Calculated properties

Tersoff (force field) predicts that BeO [P42/mnm] (+2.4% biaxial strain in the (001) plane) has a volume of 8.3 Å³/atom. In experiments on unstrained BeO (P42/mnm), the volume is 6.97 Å³/atom (diffraction).
LDA gives CaCuO₂ [P4/mmm] a volume of 11.0 Å³/atom.
rev-vdW-DF2 predicts that Zn5AuCu2 [I4/mmm] has a calculated band gap of 0.00 eV.
WC gives Zr₄InSiN₂ [P6̄m2] a density of states within about 0.2 eV of the Fermi level of 0.408 states/eV per atom.
r2SCAN predicts that In₅PAs₄ [I4̄m2] (+2.4% biaxial strain in the (001) plane) has an energy relative to the unstrained cell of 7.732 meV/atom and a mean in-plane stress, positive in tension of 1.787 GPa.
PET-OMAD-S (machine-learned potential) gives MoP [P-6m2] (+3.6% shear strain between [11-20] and [0001]) (remark: without LO-TO splitting) a highest zone-center phonon of 433 cm-1. In experiments on unstrained MoP (P-6m2), the highest zone-centre phonon is 409 cm⁻¹ (single crystal, Raman at room temperature).
r2SCAN+D3(BJ) predicts that Zn₂SeS [Cm] has an energy of mixing from ZnS and ZnSe in the P63mc structure of 5.259 meV/atom.
PET-OMAD-S (machine-learned potential) gives Cu₃PtCd₈ [Pm3̄m] a formation energy of 0.05 eV/atom.
PET-OMat-S (machine-learned potential) predicts that AlPt₂Ga [I4/mmm] has a lowest optical phonon at the zone centre (negative if imaginary) of 61.54 cm⁻¹.
HSE06 predicts that Sn₃PbTe₄ [Pm3̄m] has a formation energy of -0.31 eV/atom.
r2SCAN predicts that Li2Ba2SbBi [P-6m2] has an electron effective mass of 0.37 m_e.
PBEsol gives MgCd₂HgSe₄ [Pmm2] a bulk modulus of 50 GPa.
PBEsol gives MgCdHgZnTe4 [Pm] (remark: doubtful) a mean electronic relative permittivity of 9.225 and a long-wavelength refractive index (mean over directions) of 3.037.
r2SCAN predicts that WNi3 [P63/mmc] (on the lattice of WIr3) has a mean distance to the nearest neighbour of 2.574 Å and a mean distance from the Ni site to its 12 nearest neighbours of 2.746 Å.
HSE06 predicts that chalcopyrite silver aluminum disulfide (+2.4% biaxial strain in the (001) plane) has a calculated band gap of 3.10 eV. Experiment gives unstrained AgAlS2 (I-42d) a band gap of 3.13 eV (single crystal, room-temperature gap).
HSE06 gives CaNiC [P42/mmc] (on the lattice of CaNiN) a magnetic moment of 0.06 μB/atom.
PET-OMAD-S+D3(BJ) (machine-learned potential) gives InGaZnO4 [R3m] a mean lattice thermal conductivity at 300 K of 18.46 W/(m K), a lattice thermal conductivity across the c axis at 300 K of 22.46 W/(m K), a lattice thermal conductivity along the c axis at 300 K of 10.46 W/(m K) and a mean lattice thermal conductivity at 300 K with a single isotope of each element of 18.93 W/(m K).
GAM predicts that hcp Au [P63/mmc] (started as hcp) has a density of states within about 0.2 eV of the Fermi level of 0.292 states/eV per atom, a mean Fermi velocity of 13.54 10⁵ m/s, a Drude plasma energy (mean over directions) of 8.740 eV, a Drude plasma energy (in the basal plane) of 8.784 eV, a Drude plasma energy (along c) of 8.652 eV and a resistivity times mean free path, ρλ (mean over directions) of 8.911 10⁻¹⁶ Ω m². When Au (Fm-3m) is measured, the plasma energy is 8.6 eV (Drude model), the plasma energy is 9.02 eV (Drude fit to measurements, epsilon infinity taken as 1) and the plasma energy is 8.9 eV (Drude fit with constant interband permittivity).
vdW-DF3-opt1 gives AuBiOTe [Cmme] (at 3 GPa) a volume of 20.8 Å³/atom.
r2SCAN predicts that CaGaAlSe₂S₂ [P2₁] has a mean distance from S to its 2 nearest neighbours of 2.288 Å and a mean distance from Se to its 2 nearest neighbours of 2.404 Å.
PET-OMAD-S (machine-learned potential) gives Cd₄Al [Immm] a bulk modulus of 56 GPa.
LDA gives h-boron nitride [P6₃/mmc] (+1% uniaxial strain along [11-20]) a volume of 8.8 Å³/atom. Experiment gives unstrained BN (P63/mmc) a volume of 9.04 Å³/atom (diffraction).
PBEsol predicts that RhCu₂Ga [P4/mmm] (remark: without LO-TO splitting) has a highest zone-center phonon of 250 cm-1.
r2SCAN gives RbZn4P2As [P4/mmm] a volume of 21.3 Å³/atom.
r2SCANh predicts that B1 aluminium nitride (+1.2% biaxial strain in the (001) plane) has a calculated smallest direct gap of 7.085 eV. Measurements on AlN (F-43m) find a smallest direct gap of 5.93 eV (film, spectroscopic ellipsometry).
PBEsol predicts that LiZrRuBi [F4̄3m] (remark: without LO-TO splitting) has a highest zone-center phonon of 364 cm-1.
PET-MAD-S 1.6 (machine-learned potential) gives Zr₄Hf₄SiGe₃ [I4mm] a formation energy of -0.68 eV/atom.
PBEsol gives Pb₆SiO₈ [F4̄3m] a bulk modulus of 36 GPa.
PET-OMAD-S (machine-learned potential) gives face-centered cubic iridium a volume of 14.0 Å³/atom. Experimentally, it has a volume of 14.15 Å³/atom (diffraction).
r2SCAN predicts that Fe₂AlB₂ MAB phase has a lattice constant a of 2.891 Å, a lattice constant b of 10.94 Å, a lattice constant c of 2.863 Å, a density of 5.878 g/cm³ and a mean distance to the nearest neighbour of 1.999 Å. When Fe2AlB2 (Cmmm) is measured, a = 2.924, b = 11.033, c = 2.87 Å (polycrystal, on the paper's own axes).
HSE06 gives BaCd₂Pb₃S₆ [C2/m] a calculated smallest direct gap of 1.776 eV.
Stillinger-Weber (force field) gives Hg₂ZnSeTe₂ [I4̄m2] an elastic constant C44 of 19.56 GPa, a Poisson's ratio (Hill average) of 0.342, a longitudinal speed of sound in a polycrystal of 3.089 km/s, a transverse speed of sound in a polycrystal of 1.515 km/s and an elastic Debye temperature of 163.1 K.